First-principles data

[PBEsol] CeTe, (001) film, about 12 Å thick, with P for the outermost Te: net moment = 0.50 μB per atom
[PBE] L10 MnGa(110) (P4/mmm, tetragonal), 7.7-Å-thick slab: net moment = 1.34 μB per atom
[PBEsol] NiAs-type CrSb(11-20), 6.0-Å-thick slab: net moment = 1.55 μB per atom
[r2SCAN+rVV10] FeCoB2(010) (Amm2, orthorhombic), 5.7-Å-thick slab: net moment = 0.71 μB per atom
[PBE] Mn3ZnCo2Ga2N2 (Fmmm, orthorhombic) (remark: doubtful): net moment = 0.49 μB per atom
[PBE+D3(BJ)] Na2HgO2, thin film exposing the (110) face, around 7 angstroms thick, outermost mercury swapped out for copper: net moment = 0.13 μB per atom
[LDA] NaMnP (P4/nmm, tetragonal): net moment = 0.44 μB per atom
[LDA] LiMnAs(100) (P4/nmm, tetragonal), 9.6-Å-thick slab (remark: not the ground state): net moment = 0.67 μB per atom
[r²SCAN] PrYH6 (P4/mmm, tetragonal): net moment = 0.26 μB per atom
[PBE] FeCo2Pd5 (Pm, monoclinic): net moment = 1.03 μB per atom
[LDA] spinel CdCr2S4 (Fd-3m, cubic): net moment = 0.86 μB per atom [lab value: saturation moment per atom = 0.8286 μB (single crystal, 4.5 K, SQUID magnetometry at 1 T)]
[PBE] CaMnSi(100) (P4/nmm, tetragonal), 9.7-Å-thick slab: net moment = 0.74 μB per atom
[PBEsol] CoAg(11-20) (P-6m2, hexagonal), 8.0-Å-thick slab: net moment = 0.84 μB per atom
[WC] γ-Ni: net moment = 0.64 μB per atom [lab value: saturation moment per atom = 0.6 μB (bulk value)]
[LDA] ScTaFeCo (P4mm), (110) surface, 8.7 Å film: net moment = 0.00 μB per atom
[WC] TiRuO4, (010) film, about 13 Å thick ({110} on the underlying tetragonal axes): net moment = 0.11 μB per atom